| Compound | Space group | Case | measured | Method | Result |
|---|---|---|---|---|---|
| GeSb2Se4 | R-3m | at 0.5 GPa | - | LDA | volume 24.0 Å³/atom |
| TlNbOBr4 | C2 | at 4 GPa | - | rev-vdW-DF2 | volume 24.2 Å³/atom |
| dicobalt silicide | Fm3̄m, no. 225 | cell parameters taken from Ir₂Si | - | LDA | DOS within ~0.2 eV of EF 1.660 states/eV per atom; Fermi-surface average of vF 2.408 10⁵ m/s; spin polarization around the Fermi energy -61.35 %; maximum local spin moment 0.547 μ_B |
| Nb₃Sb | Pm3̄n, no. 223 | (110) plane strained biaxially by +2.4% | unstrained Nb3Sb (Pm-3n): band gap 0 eV (a metal, no gap) | r²SCAN | calculated bandgap 0.00 eV |